Calculated properties

1. RuVO2F6 [Pc]: r²SCAN+U largest local moment 1.24 Bohr magnetons, volume magnetization μ_0M 0.00 T, energy of the lowest non-ferromagnetic order relative to the ferromagnetic state -264 meV per magnetic atom
2. Ag2TiF7 [P21]: r²SCAN+U largest local moment 0.40 Bohr magnetons, volume magnetization μ_0M 0.00 T, energy of the lowest non-ferromagnetic order relative to the ferromagnetic state -46.2 meV per magnetic atom
3. CsMn2F6 [I-4m2]: r²SCAN+U largest local moment 4.09 Bohr magnetons, volume magnetization μ_0M 0.00 T, energy of the lowest non-ferromagnetic order relative to the ferromagnetic state -5 meV per magnetic atom
4. Cs3Fe2W9O30 [P1]: r²SCAN+U (remark: the magnetic order is undecided) largest local moment 3.94 Bohr magnetons, volume magnetization μ_0M 0.02 T, energy of the lowest non-ferromagnetic order relative to the ferromagnetic state -8 meV per magnetic atom
5. Na3MnAgBi2 [C2]: r²SCAN+rVV10 largest local moment 4.37 Bohr magnetons, volume magnetization μ_0M 0.00 T, energy of the lowest non-ferromagnetic order relative to the ferromagnetic state -60 meV per magnetic atom
6. Hf2MnCo3 [R-3m]: GGA-PBE largest local moment 2.15 Bohr magnetons, volume magnetization μ_0M 0.48 T, Fermi-level spin polarization magnitude 1 %, energy of the lowest non-ferromagnetic order relative to the ferromagnetic state 2 meV per magnetic atom
7. CaFeO3 (calcium ferrate(IV)) [P21/c]: HSE06 largest local moment 3.87 Bohr magnetons, volume magnetization μ_0M 0.88 T [measured: ordered moment 3.5 μB (for Fe, the larger of two sites' moments, by neutron diffraction)]
8. 4H-barium manganite: HSE06 largest local moment 2.57 Bohr magnetons, volume magnetization μ_0M 0.00 T, energy of the lowest non-ferromagnetic order relative to the ferromagnetic state -63 meV per magnetic atom [measured: BaMnO3 (P63cm): ordered moment 1.31 μB (for Mn, at 1.7 K, by neutron diffraction, on a powder)]
9. TiNi2Rh [P4/mmm]: r²SCAN largest local moment 0.42 Bohr magnetons, volume magnetization μ_0M 0.17 T, Fermi-level spin polarization magnitude 58 %, energy of the lowest non-ferromagnetic order relative to the ferromagnetic state 23 meV per magnetic atom
10. MgNiMn3O8 [Cm]: GGA-PBE largest local moment 2.39 Bohr magnetons, volume magnetization μ_0M 0.61 T, energy of the lowest non-ferromagnetic order relative to the ferromagnetic state -89 meV per magnetic atom
11. CuFeO(PO4) [C2/c]: r²SCAN+U largest local moment 4.01 Bohr magnetons, volume magnetization μ_0M 0.00 T, energy of the lowest non-ferromagnetic order relative to the ferromagnetic state -61 meV per magnetic atom
12. NaNi4O4F [P2/m]: r²SCAN largest local moment 1.59 Bohr magnetons, volume magnetization μ_0M 0.00 T, energy of the lowest non-ferromagnetic order relative to the ferromagnetic state -123 meV per magnetic atom
13. Fe2Hg3Se2 [I4/mmm]: r²SCAN largest local moment 3.05 Bohr magnetons, volume magnetization μ_0M 0.00 T, energy of the lowest non-ferromagnetic order relative to the ferromagnetic state -280 meV per magnetic atom
14. SrMnO2 [Cmcm]: r²SCAN+rVV10 largest local moment 3.15 Bohr magnetons, volume magnetization μ_0M 0.00 T, Fermi-level spin polarization magnitude 0.0 %, energy of the lowest non-ferromagnetic order relative to the ferromagnetic state -42 meV per magnetic atom
15. Fe5Sc3O12 [Ia-3d]: r²SCAN+U (remark: the magnetic order is undecided) largest local moment 3.95 Bohr magnetons, volume magnetization μ_0M 0.27 T, energy of the lowest non-ferromagnetic order relative to the ferromagnetic state -193.3 meV per magnetic atom
16. Mn2Cr4Se7S [R3m]: r²SCAN largest local moment 4.20 Bohr magnetons, volume magnetization μ_0M 0.86 T, energy of the lowest non-ferromagnetic order relative to the ferromagnetic state 7 meV per magnetic atom
17. KCaCo4As4 [P4/mmm]: r²SCAN largest local moment 0.07 Bohr magnetons, Fermi-level spin polarization magnitude 15 %
18. NaNiRuO4 [Imma]: r²SCAN+U largest local moment 1.58 Bohr magnetons, volume magnetization μ_0M 0.14 T, Fermi-level spin polarization magnitude 100 %, energy of the lowest non-ferromagnetic order relative to the ferromagnetic state -139 meV per magnetic atom
19. CrTiO3 [R3c]: GGA-PBE largest local moment 2.01 Bohr magnetons, volume magnetization μ_0M 0.46 T, Fermi-level spin polarization magnitude 100 %
20. Fe4NiAl8 [I-42m]: r²SCAN largest local moment 2.49 Bohr magnetons, volume magnetization μ_0M 0.00 T, Fermi-level spin polarization magnitude 0.0 %, energy of the lowest non-ferromagnetic order relative to the ferromagnetic state -33 meV per magnetic atom
21. BaSrMo2O6 [P4/mmm]: r²SCAN largest local moment 0.78 Bohr magnetons, volume magnetization μ_0M 0.00 T, Fermi-level spin polarization magnitude 0.0 %, energy of the lowest non-ferromagnetic order relative to the ferromagnetic state -112 meV per magnetic atom
22. RbAgHgF6 [F-43m]: r²SCAN (remark: the magnetic order is undecided) largest local moment 0.18 Bohr magnetons, volume magnetization μ_0M 0.02 T, Fermi-level spin polarization magnitude 20 %, energy of the lowest non-ferromagnetic order relative to the ferromagnetic state 10 meV per magnetic atom
23. MnCoGe [P4/nmm]: r²SCAN largest local moment 3.77 Bohr magnetons, volume magnetization μ_0M 0.00 T, Fermi-level spin polarization magnitude 0.0 %, energy of the lowest non-ferromagnetic order relative to the ferromagnetic state -45 meV per magnetic atom [measured: MnCoGe (hexagonal Ni2In-type, P63/mmc): ordered moment 2.4 μB (for Mn, NMR); MnCoGe (orthorhombic TiNiSi-type, Pnma): saturation moment per atom 1.287 μB (literature measurement)]
24. monoclinic perovskite bismuth manganite [C2/c]: GGA-PBE largest local moment 3.39 Bohr magnetons, volume magnetization μ_0M 0.75 T, Fermi-level spin polarization magnitude 100 %, energy of the lowest non-ferromagnetic order relative to the ferromagnetic state 44 meV per magnetic atom [measured: saturation moment per atom 0.72 μB (monoclinic distorted perovskite, ceramic, 5 K, magnetometry); BiMnO3 (monoclinic perovskite, C2): ordered moment 3.2 μB (for Mn, 20 K, neutron powder diffraction)]